Computed values

- rhombohedral KYS2 (R3m): r2SCANh calculated smallest valence-to-conduction band gap at the same k-point 4.191 eV
- rhombohedral SrMgO2 (R-3m): DFT (r2SCAN) density ρ 4.584 g/cc, mean nearest-neighbour distance 2.299 Å, a-axis lattice constant 3.313 Å, lattice parameter c 16.46 Å, avg. NN distance at the Mg site (6 neighbors) 2.238 Å
- hexagonal Sc2CAs (P6_3/mmc): SevenNet-l3i5 (machine-learned potential) atomic volume 16.3 Å³/atom
- rhombohedral MgSe (magnesium selenide) (R3m), +2% strain applied along the [1-100] axis: PET-MAD-S 1.6 (machine-learned potential) energy difference ΔE with respect to the unstrained lattice 1.538 meV/atom, longitudinal stress in uniaxial tension (+) or compression (−) 0.959 GPa
- tetragonal Ti3ZnIn2 (P4/mmm): hybrid DFT (HSE06) calculated E_gap 0.00 eV
- tetragonal ScNb2Mn3 (P4/mmm), under an applied pressure of 2 GPa: DFT (r2SCAN) (remark: doubtful: the run may have ended in a false, metastable or unconverged electronic or spin state) net spin moment 0.33 μB/atom
- monoclinic CsLiCdO2 (C2/m): DFT (r2SCAN) (remark: without LO-TO splitting) top zone-centre optical mode 498 cm⁻¹
- tetragonal Au3P2 (P-4m2): HSEsol calculated E_gap 0.00 eV
- monoclinic Rh4Ni (C2/m): DFT-LDA D(E) averaged from about 0.4 eV below to about 0.4 eV above E_F 1.495 states/eV per atom, spin polarization near the Fermi level -6.00 %, largest single-site spin moment (m_max) 0.407 μB
- ScCo2Ag (P4/mmm): hybrid DFT (HSE06) (remark: doubtful: it relaxed to a cell whose proportions differ from the given one's by over 8%) calculated E_gap 0.00 eV
- orthorhombic ZnGeAs2 (zinc germanium diarsenide) (Pna2_1): optB88-vdW (remark: doubtful: it includes the strain energy of another functional's geometry) ΔH_f -0.12 eV atom⁻¹; vs measured: ZnGeAs2 (I-42d): formation enthalpy -73.2 kJ/mol
- tetragonal Sc2S (P4/nmm), (100) plane strained biaxially by +1.5%: hybrid DFT (HSE06) (remark: without LO-TO splitting) top zone-centre optical mode 341 cm⁻¹
- tetragonal SrCa2LaIr (P4/mmm): hybrid DFT (HSE06) wavenumber of the lowest-lying optical phonon at the Brillouin zone centre (negative if imaginary) 52.58 cm⁻¹
- rhombohedral Cu3TaS3Te (R3m): PET-MAD-S 1.6 (machine-learned potential) bulk modulus K 40 GPa
- hexagonal Ca3NP (P6_3/mmc): hybrid DFT (HSE06) density ρ 2.569 g/cc, mean nearest-neighbour distance 2.490 Å, a-axis lattice constant 6.515 Å, lattice parameter c 5.809 Å, average nearest-neighbor distance around P (CN = 12) 3.388 Å
- Sc3In2Ga (P4/mmm): revTPSS D(E) averaged from about 0.4 eV below to about 0.4 eV above E_F 0.832 states/eV per atom
- GeIBr2 (C2/m), at 6 GPa: r2SCAN+D3(BJ) calculated smallest valence-to-conduction band gap at the same k-point 2.242 eV
- rhombohedral AgSn3 (R-3m): OFR2 atomic volume 25.1 Å³/atom
- tetragonal RbMg4P2Bi (P4/mmm): r2SCAN+D3(BJ) atomic volume 26.7 Å³/atom
- orthorhombic BaPtInSn2 (Imm2), (001) plane strained biaxially by -1.6%: DFT (r2SCAN) a-axis lattice constant 4.732 Å, b-axis length 4.875 Å, lattice parameter c 11.56 Å, density ρ 8.527 g/cc, mean nearest-neighbour distance 2.838 Å, shortest In nearest-neighbour distance 2.710 Å
- monoclinic Pd4AuSn (C2/m), +0.75% strain applied along the [001] axis: hybrid DFT (HSE06) calculated E_gap 0.00 eV
- monoclinic CuAgGe4P6 (Cm): AM05 (remark: doubtful: it includes the strain energy of another functional's geometry) alloy formation enthalpy from the Imm2 parent compounds CuGe2P3 and AgGe2P3 6.423 meV/atom
- tetragonal K4GaI5 (I4), constrained to the Rb4GaI5 lattice: RS-DDH+SOC calculated smallest valence-to-conduction band gap at the same k-point 5.287 eV
- tetragonal HfTiZn (P4/nmm): DFT (PBEsol) wavenumber of the lowest-lying optical phonon at the Brillouin zone centre (negative if imaginary) 93.77 cm⁻¹
- trigonal CdZn2Te3 (P3m1): PET-OMat-S (machine-learned potential) atomic volume 31.7 Å³/atom
- cubic TiV2Ir (F-43m): WC calculated E_gap 0.00 eV
- rhombohedral In3Ga5Sb8 (R3m): rev-vdW-DF2 (remark: doubtful: it includes the strain energy of another functional's geometry) ΔH_f -0.08 eV atom⁻¹
- orthorhombic TiCuB (Cmcm): DFT-LDA ΔH_f -0.65 eV atom⁻¹
- cotunnite-type plumbous bromide, under an applied pressure of 6 GPa: WC calculated smallest valence-to-conduction band gap at the same k-point 3.056 eV; vs measured: PbBr2 (Pnma) at ambient pressure: band gap 4.1 eV (8 K, two-photon excitation spectroscopy)
- LaRu2GeP (I4mm), +1% biaxial strain in the (001) plane: PBEsol+DMFT max. long-lived d moment (PM state) 0.000 μB, max. instantaneous d moment 1.457 μB, ratio of the quasiparticle effective mass to the band mass 1.072
- LaInF6 (Fm-3m): DFT (r2SCAN) electron effective mass m* 0.78 m0
- tetragonal Na3LiSe2 (P-4m2): hybrid DFT (HSE06) atomic volume 24.2 Å³/atom